Simulation summary

CuAl3Sb2Se2 (space group P-4m2, tetragonal) by HSE06 → magnetic moment per atom 0.00 μB/atom
Li3Mn2(P2O7)2 (space group P1, triclinic) by r²SCAN → volume 11.7 A^3/atom
BaZnCl4 (021) surface (space group Pbcn, orthorhombic) by r²SCAN+rVV10 → surface formation energy 0.36 J m-2
La4Bi3 (space group I-43d, cubic) by r²SCAN+rVV10, Reuss's bound at 300 K → bulk modulus in the Reuss approximation at room temperature using r²SCAN with van der Waals corrections 49.9 GPa
Mg3Bi2O (space group Cmcm, orthorhombic) by r²SCAN+rVV10 → mass density 6.53 g/cc, decomposition energy (negative if stable) 152 meV atom⁻¹, crystal binding energy relative to isolated atoms 3.26 eV/atom, DOS at the Fermi level 0.16 per eV per atom
NdScO3 (space group Pnma) by PBE0 (remark: without LO-TO splitting) → highest Γ-point phonon frequency 675 cm-1; vs experiment: highest zone-centre phonon 667 cm⁻¹ (295 K, polarized Raman)
CuGa3As2Se2 (space group P-4m2) by r²SCANh → magnetic moment per atom 0.00 μB/atom
Ca2AsBr (space group R-3m, rhombohedral) by r²SCAN's bands fitted to HSE06's (with spin-orbit coupling) → band gap used in the calculation (HSE06 with spin-orbit coupling) 2.04 eV
YHf2N2 (space group Immm, orthorhombic) by the Boltzmann equation for a metal (r²SCAN, scaled by Ziman's formula, with PBEsol's spin-orbit correction) → phonon-limited resistivity at 77 K from the Ziman formula (r2SCAN, including any spin-orbit correction) 4.00 μΩ·cm
Pb5Se6 (space group C2/m, monoclinic) by r²SCAN+rVV10 → compression modulus 40 GPa
AgAlGeSe4 (space group I-4, tetragonal) by HSE06, on the structure from r²SCANh → electronic contribution to the relative permittivity at the HSE06 level 6.43
NaCrW2O8 (space group P2/c, monoclinic) by Meep, on r²SCAN+U with the gap of HSE06 → polarization extinction ratio (PER) of the wire grid at 248 nm 10.7 dB, pass-axis transmittance of the wire grid at 248 nm 67 %
ZnBeTe2 (space group P-4m2, tetragonal) by HSEsol, of the electrons alone, at long wavelengths → n_max − n_min 0.015, index of refraction (n) 2.680
CdGeAsP (space group I2_12_12_1, orthorhombic) by r²SCAN+rVV10 → mass density 5.14 g/cc, decomposition energy (negative if stable) 5 meV atom⁻¹, crystal binding energy relative to isolated atoms 3.14 eV/atom
Sr3Ni6Si2P4 (space group Immm) by r²SCAN → volume 16.6 A^3/atom
RbAg2AsS4 (space group I-42m, tetragonal) by HSE06 → volume 25.0 A^3/atom
HoCoGe (space group Pnma, orthorhombic) by r²SCAN → compression modulus 86 GPa
NaLuCl4 (space group Pbcn, orthorhombic) by HSE06 → calculated bandgap energy 6.57 eV
Ag2TeO3 (space group P2_1/c, monoclinic) by HSEsol → volume 15.0 A^3/atom; vs experiment: volume 15.13 Å³/atom (diffraction)
CaCu2O2 (space group I41/amd) by r²SCAN+U+rVV10 → volume 12.7 A^3/atom
CuSb3 (space group R-3m) by r²SCAN+rVV10 → ΔE_f 0.12 eV/atom
half-Heusler TiPdSn by strained cells' stresses (r²SCAN) → longitudinal elastic constant c_l (input to AMSET) 201 GPa
Al2Ti7O15 (space group C2/m, monoclinic) by r²SCAN+DMFT at 600 K, paramagnetic, with an assumed rate for phonons (remark: with mostly assumed scattering) → DMFT resistivity at 600 K 378 μΩ·cm
Li3ZnNb4O12 (010) surface (space group P1, triclinic) by r²SCAN → surface formation energy 1.27 J m-2
SrLaMgTaO6 (space group Pc, monoclinic) by r²SCAN+rVV10 → ΔE_f -3.46 eV/atom
Sc3Si5 (space group P-62m) by linear response in r²SCAN → electron-phonon coupling parameter λ_el-ph 0.51
orthorhombic ZnSiN2 (space group Pna21) by r²SCAN → highest principal lattice thermal conductivity (LTC) at room temperature from an r2SCAN phonon BTE calculation 61.84 W/mK
Mg3In2S6 (space group R3, rhombohedral) by HSE06 → calculated bandgap energy 2.69 eV
Ni3Sn2 (space group Pnma), (011) surface, no spin by r²SCAN → surface formation energy 1.38 J m-2
RbAu4In6 (space group P-6m2) by r²SCAN → magnetic moment per atom 0.00 μB/atom
ZnCN2 (space group R-3m, rhombohedral) by r²SCAN+rVV10 → ΔE_f -0.14 eV/atom
Li2SiO3 (space group Cmc2_1, orthorhombic) by r²SCAN → mass density 2.55 g/cc, decomposition energy (negative if stable) -42 meV atom⁻¹, crystal binding energy relative to isolated atoms 5.46 eV/atom; vs experiment: density 2.52 g/cm³